Computed values

Formula	Space group	System	Functional	Remark	Result	experiment
InBGe	No. 194	-	PET-OMAD-S (machine-learned potential)	-	lowest Γ-point phonon frequency excluding acoustic modes (imaginary reported as negative) -30.32 cm-1	-
Pb2CGe	R3m	-	GGA-PBEsol	-	density ρ 8.426 g/cm³; ⟨d$_{NN}$⟩ 2.408 Å; cell length a 4.040 Å; lattice parameter c 20.87 Å; average Pb-site bond length (first coordination sphere) 2.385 Å	-
Pt$_{5}$Ba	No. 191	-	GGA-PBE	-	density of states N(E) averaged over approximately E$_{F}$ ± 0.2 eV 0.670 states/eV per atom	-
Nb2Mo2S5Se3	-	sheet, +3% biaxial strain in its plane	PET-OMat-S (machine-learned potential)	-	energy relative to the unstrained structure 19.73 meV per atom; average in-plane stress σ$_{2D}$ (+ tensile, − compressive) 3.236 N/m	-
PbAg$_{2}$SiO$_{4}$	No. 47	-	r²SCAN	doubtful: it includes the strain energy of another functional's geometry	E$_{f}$ -0.90 eV/atom	-
Ni$_{2}$PdPt$_{3}$Fe$_{2}$	No. 25	-	EAM (force field)	-	K$_{0}$ 206 GPa	-
CGT	-	two-dimensional (2D) nanosheet, -1.2% in-plane biaxial strain	r²SCAN	-	magnetic moment 0.60 μ_B/atom	-
In$_{3}$GaZn$_{2}$O$_{8}$	No. 8	-	GGA-PBE	-	density ρ 6.252 g/cm³; ⟨d$_{NN}$⟩ 2.026 Å; cell length a 17.73 Å; b 3.416 Å; lattice parameter c 5.937 Å; β angle of the conventional unit cell 96.24 deg	-
GeO2	P3121	at 6 GPa	HSEsol	-	calculated minimum vertical band gap 5.579 eV	GeO2 (rutile, P42/mnm) at ambient pressure: band gap 4.6 eV (single crystal, spectroscopic ellipsometry)
TaC	P63/mmc	started as NiAs type	r²SCAN	-	E$_{f}$ -0.39 eV/atom	TaC (Fm-3m): formation enthalpy -146.4 kJ/mol (single crystal, 298 K)
Ta$_{2}$AsP	No. 44	(001) in-plane biaxial strain of +1%	GGA-PBE	-	density of states N(E) averaged over approximately E$_{F}$ ± 0.2 eV 0.143 states/eV per atom; energy relative to the unstrained structure 3.588 meV per atom; mean in-plane stress (negative in compression) 3.462 GPa	-
Al$_{3}$Ga$_{3}$In$_{2}$N$_{8}$	No. 6	-	rSCAN	-	calculated E$_{g}$ 1.50 eV	-